Simulation summary

| Compound | Symmetry | System | Functional | Volume [Å³/atom] | observed |
|---|---|---|---|---|---|
| Hf₄InC₂Sb | P6̄m2 | - | GGA-PBEsol | 17.0 | - |
| BaAl₂ZrO₆ | P2₁/c | - | rigid-ion Morse (force field) | 13.3 | - |
| WIrNi4 | F-43m | -0.5% biaxial strain in the (001) plane | r2SCAN meta-GGA | 11.6 | - |
| MgCdZnTe₃ | P6₃mc | - | BLYP | 34.8 | - |
| Ta₃Os | Pm3̄n | - | GGA-PBEsol | 16.7 | - |
| β-mercury sulfide | - | -2.4% uniaxial strain along [111] | WC | 25.5 | unstrained HgS (F-43m): volume = 25.05 Å³/atom (diffraction) |
| Au₃In₂ | R3̄m | - | r2SCAN-L | 22.9 | - |
| EuFCl | P4/nmm | - | r2SCAN meta-GGA | 19.3 | - |